Calculated properties

- Cd3STe2 (space group P1), Cl substituting for Te (Cl_Te) (site 2 of 4), 1 out of 8: MS-PBEl (remark: doubtful: it includes the strain energy of another functional's geometry) substitution energy 0.22 eV
- ordered InAs0.25Sb0.75 (space group C2/m): PET-OMat-S (machine-learned potential) bulk modulus 46 GPa
- intermetallic BaIrIn2 (space group R3m), (11-20) surface, 4.7-Å-thick slab: r2SCAN density of states within about 0.2 eV of the Fermi level 0.758 states/eV per atom
- ZrTi2PdO (zirconium titanium palladium oxide) (space group I4/mcm): PBEsol density of states within about 0.4 eV of the Fermi level 0.803 states/eV per atom
- intermetallic Hf6ZrTi2 (space group P6/mmm), (10-10) surface, 16.8-Å-thick slab: r2SCAN density of states within about 0.2 eV of the Fermi level 1.061 states/eV per atom
- PdPtGe (palladium platinum germanide) (space group P63mc), (10-10) surface, 3.5-Å-thick slab: PBEsol+DMFT largest lasting moment of a d shell in the paramagnet 0.021 μB, largest instantaneous moment of a d shell 0.743 μB, mass enhancement of the quasiparticles 1.021
- La5GaTe8 (lanthanum gallium telluride) (space group I-4): LDA calculated widest gap near the Fermi level 0.876 eV, calculated gap between filled and empty levels 0.876 eV
- ZrP2S6 (space group P42/m), Sn substituting for P (Sn_P), 1 out of 8: r2SCAN lattice constant c 9.580 Å, mean distance from the doped site to its 4 nearest neighbours 2.422 Å, change in volume per atom 3.655 %
- ScO2 (space group C2/m), P substituting for O (next to 4 Sc), 1 in 16: MACE-MPA-0+D3(BJ) (machine-learned potential) substitution energy 4.47 eV
- Y5Si3 (space group P63/mcm): r2SCAN+SOC density of states within about 0.4 eV of the Fermi level 0.560 states/eV per atom
- ordered Ga0.2Al0.8As0.2Sb0.8 (space group R3m): HISS calculated smallest direct gap 0.630 eV, hole mass (harmonic mean over directions) 0.190 m_e
- ScNiSn (space group F-43m), (110) surface, 6.5 Å film: r2SCAN surface energy 1.45 J/m2
- CdAlBiTe (space group R3m), P substituting for Te, 1 in 7: PBEsol calculated gap between filled and empty levels 0.000 eV
- Ca2MnN3 (space group P-1): r2SCAN (remark: doubtful) volume 13.3 Å³/atom
- NiP2 (nickel phosphide) (space group Pnnm), Pt substituting for Ni (Pt_Ni), 1 out of 8: HSE06 density of states within about 0.4 eV of the Fermi level 0.127 states/eV per atom
- hexagonal Pd2Ge (space group P-62m), Bi substituting for Ge (site 1 of 2), 16.7% Bi: PBEsol density of states within about 0.4 eV of the Fermi level 0.218 states/eV per atom
- D019 Co3Pt, (0001) surface, 4.1-Å-thick slab: PBEsol+DMFT largest lasting moment of a d shell in the paramagnet 1.394 μB, largest instantaneous moment of a d shell 1.834 μB, mass enhancement of the quasiparticles 3.533
- Ni, neutral native Ni interstitial (Ni_i), cell size N_atoms = 27: r2SCAN largest shift of a host atom 0.326 Å
- In5N2P2Sb (space group I-4m2), (100) surface, 3.9-Å-thick slab: HISS (remark: doubtful: it includes the strain energy of another functional's geometry) surface energy 0.44 J/m2
- UOS (space group P4/nmm), (100) surface, 5.6-Å-thick slab: r2SCAN magnetic moment 0.67 μB/atom
- InSbTe3 (space group P2/m): LDA (remark: doubtful: it includes the strain energy of another functional's geometry) energy of mixing from In2Te3 and Sb2Te3 in the R-3m structure 0.055 meV/atom
- Ag2HgGeS3Te (space group Cm), Cl substituting for Te (Cl_Te), 1 out of 4: r2SCAN lattice constant a 8.523 Å, lattice constant b 8.122 Å, lattice constant c 7.134 Å, mean distance from the doped site to its 4 nearest neighbours 3.071 Å, change in volume per atom 1.206 %
- Hg2SiTe4 (space group I-42m): HSE06 calculated band gap 1.41 eV
- intermetallic SrCa2Ir (space group Cmcm), neutral Sr-on-Ca antisite (Sr_Ca), 24-atom supercell, referenced to the pure elements: HSE06 (remark: doubtful: it includes the strain energy of another functional's geometry) formation energy 0.29 eV
- YSeF (space group P63/mmc): r2SCAN volume 18.3 Å³/atom [observed: YSeF (Pnma): volume 21.28 Å³/atom (diffraction)]
- intermetallic Ta2Co (space group I4/mcm), Pb substituting for Co (Pb_Co), 1 out of 8: r2SCAN lattice constant a 6.206 Å, lattice constant c 4.982 Å, mean distance from the doped site to its 10 nearest neighbours 2.760 Å, change in volume per atom 4.533 %
- intermetallic CoPtCu (space group I4mm), (100) surface, 10.6-Å-thick slab: HSE06 calculated band gap 0.00 eV
- TiSn3NbS10 (space group P3m1): r2SCAN+D3(BJ) lattice constant a 3.559 Å, lattice constant c 29.45 Å
- Cr3Si-type Mo3Si, Ti substituting for Si (Ti_Si), 1 out of 8: PBEsol density of states within about 0.4 eV of the Fermi level 0.527 states/eV per atom
- Ag8Sb (space group I4/mmm), (100) surface, 8.7 Å film: LDA (remark: doubtful: it includes the strain energy of another functional's geometry) surface energy 1.32 J/m2
- cubic AlN (space group F-43m): r2SCAN+rVV10 calculated band gap 3.90 eV [observed: band gap 5.4 eV (zincblende, 298 K)]
- CaCuO2 (calcium copper oxide) (space group P4/mmm), Ni substituting for Cu (Ni_Cu), 1 out of 8: r2SCAN+rVV10 (remark: doubtful) spin polarisation near the Fermi level -19.65 %